trigonal ZnCd₃S₃Te [P3m1], under biaxial strain of +3% in the (0001) plane by r²SCAN (remark: without LO-TO splitting) → highest zone-center phonon 314 cm-1
Z phase (CrTaN) by PBEsol (remark: doubtful) → density of states within about 0.4 eV of the Fermi level 0.341 states/eV per atom
rhombohedral GeSn₂S₃Se₃ [R3] by rVV10 → volume 24.2 Å³/atom
trigonal Al₄Cu₂AgIr [P3m1] by HSE06 → density of states within about 0.2 eV of the Fermi level 0.187 states/eV per atom
tetragonal Cu₂Zn₄Ni [I4/mmm] by vdW-DF-cx → density of states within about 0.2 eV of the Fermi level 0.290 states/eV per atom
tetragonal AlB₂N₃ [P-4m2], under biaxial strain of +1.5% in the (001) plane by r²SCAN+D3(BJ) → energy relative to the unstrained cell 6.104 meV/atom, mean in-plane stress, positive in tension 9.356 GPa
A15 Nb₃Si by TM → volume 16.4 Å³/atom [measured: Nb3Si (Pm-3m): volume = 18.79 Å³/atom (diffraction)]
cubic AgPdSc₂ [Fm-3m] by HSE06 → lowest optical phonon at the zone centre (negative if imaginary) 62.73 cm⁻¹
rhombohedral LaLuC₂ [R-3m] by r²SCAN → density 8.065 g/cm³, mean distance to the nearest neighbour 2.542 Å, lattice constant a 3.670 Å, mean distance from the C site to its 3 nearest neighbours 2.488 Å
monoclinic GaAlIn₂N₂Sb₂ [Pm] by r²SCAN → formation energy -0.12 eV/atom
tetragonal AlScCu₂Se₄ [I-42m], under biaxial strain of +1.5% in the (001) plane by r²SCAN → strain normal to the (001) plane -2.176 %
monoclinic MoNbTaP₃ [Cm] by r²SCAN → computed band gap 0.00 eV